{"formula": "orthorhombic Cu3 Mg1", "sg": "Cmmm", "xc": "GGA-PBE", "remark": "without LO-TO splitting", "highest optical phonon frequency at Γ [1/cm]": 303}
{"formula": "tetragonal Ir1 Rh1", "sg": "P4/mmm", "case": "-0.75% biaxial strain in the (001) plane", "xc": "GGA-PBE", "remark": "without LO-TO splitting", "highest optical phonon frequency at Γ [1/cm]": 208}
{"formula": "orthorhombic Cd1 Ge1 Mn1 O4", "sg": "Imma", "xc": "MACE-MPA-0 (machine-learned potential)", "remark": "without LO-TO splitting", "highest optical phonon frequency at Γ [1/cm]": 577}
{"formula": "hexagonal WC", "sg": "P-6m2", "xc": "rev-vdW-DF2", "remark": "without LO-TO splitting", "highest optical phonon frequency at Γ [1/cm]": 613}
{"formula": "rhombohedral YAlO3 (yttrium orthoaluminate)", "sg": "R-3c", "case": "-3.6% uniaxial strain along [0001]", "xc": "LDA", "remark": "without LO-TO splitting", "highest optical phonon frequency at Γ [1/cm]": 801}
{"formula": "orthorhombic Cd2 S3 Se1 Zn2", "sg": "Pmm2", "xc": "Stillinger-Weber (force field)", "remark": "without LO-TO splitting", "highest optical phonon frequency at Γ [1/cm]": 445}
{"formula": "monoclinic Mo3 S5 Se3 W1", "sg": "Pm", "case": "+2.25% shear strain between [010] and [001]", "xc": "PET-OMat-S+D3(BJ) (machine-learned potential)", "remark": "without LO-TO splitting", "highest optical phonon frequency at Γ [1/cm]": 445}
{"formula": "tetragonal bismuth oxide bromide", "sg": "P4/nmm", "case": "+1.5% uniaxial strain along [100]", "xc": "MACE-MPA-0+D3(BJ) (machine-learned potential)", "remark": "without LO-TO splitting", "highest optical phonon frequency at Γ [1/cm]": 468}
{"formula": "epsilon-InSe", "sg": "P-6m2", "xc": "LDA", "remark": "without LO-TO splitting", "highest optical phonon frequency at Γ [1/cm]": 231, "experiment": "highest zone-centre phonon = 226 cm⁻¹ (Raman scattering)"}
{"formula": "trigonal Si5 Sn1", "sg": "P3m1", "xc": "PET-MAD-S 1.6 (machine-learned potential)", "remark": "without LO-TO splitting", "highest optical phonon frequency at Γ [1/cm]": 494}
{"formula": "In1 Sb1 Se1 Te2", "case": "nanosheet, +6% biaxial strain in its plane", "xc": "GGA-PBE", "remark": "without LO-TO splitting", "highest optical phonon frequency at Γ [1/cm]": 146}
{"formula": "cubic TiO2 (titanium dioxide)", "sg": "Pa-3", "case": "on the lattice of SnO2", "xc": "PET-OMat-S (machine-learned potential)", "remark": "without LO-TO splitting", "highest optical phonon frequency at Γ [1/cm]": 511, "experiment": "unstrained TiO2 (rutile, P42/mnm): highest zone-centre phonon = 826 cm⁻¹ (single crystal, B2g mode)"}